[DFT (r2SCAN)] trigonal InAl3N4 (P3m1, No. 156): hole conductivity effective mass (directional harmonic mean) = 0.744 m0
[DFT-PBE] orthorhombic CsBaBr3 (Pnma, No. 62): atomic volume = 47 A^3/atom
[DFT-PBEsol] trigonal Ge2Ga2Se5 (P-3m1, No. 164): DOS within ~0.2 eV of E_F = 0.188 states/eV per atom
[hybrid DFT (HSE06)] monoclinic ZnMnSeTe (Pm, No. 6): net spin moment = 0.0 μB/atom
[SevenNet-0 (machine-learned potential)] tetragonal Ba2MnReSb4 (I-4m2, No. 119): atomic volume = 30 A^3/atom
[rev-vdW-DF2] 3R-TaS2 (R3m), at 1 GPa (remark: without LO-TO splitting): top zone-centre optical mode = 397 cm-1; vs lab value: TaS2 (2H, P63/mmc) at ambient pressure: highest zone-centre phonon = 404 cm⁻¹ (single crystal, 300 K, Raman spectroscopy)
[hybrid DFT (HSE06)] GaS, free-standing 2D crystal: CBM depth below vacuum = 3.5 eV
[DFT-PBEsol] PtInSn (P-4m2): enthalpy of formation = -0.5 eV/atom
[DFT (r2SCAN)] orthorhombic SnGe (Imm2, No. 44), +2% biaxial strain in (010), no Poisson relaxation: ⟨d_NN⟩ = 2.656 angstrom, shortest Ge nearest-neighbour distance = 2.572 angstrom, longest Ge bond length in the first coordination shell = 2.694 angstrom
[DFT (r2SCAN)] orthorhombic SiSn (Iba2, No. 45): mass density = 4.944 g/cm³, ⟨d_NN⟩ = 2.485 angstrom, lattice constant a = 7.325 angstrom, length of lattice vector b = 7.332 angstrom, lattice constant c = 7.343 angstrom, average distance from the Sn site to its 4 nearest neighbors = 2.688 angstrom
[DFT-PBE] tetragonal MoOS (P4/nmm, No. 129): DOS within ~0.2 eV of E_F = 0.563 states/eV per atom
[DFT-PBEsol] WMoCSi (P3m1), +2% biaxial strain in the (0001) plane, other dimensions held: DOS within ~0.2 eV of E_F = 0.358 states/eV per atom, average Fermi velocity = 4.210 10⁵ m/s, E_strain = 17.87 meV per atom, average in-plane stress (σ_xx + σ_yy)/2 (tensile > 0) = 11.38 GPa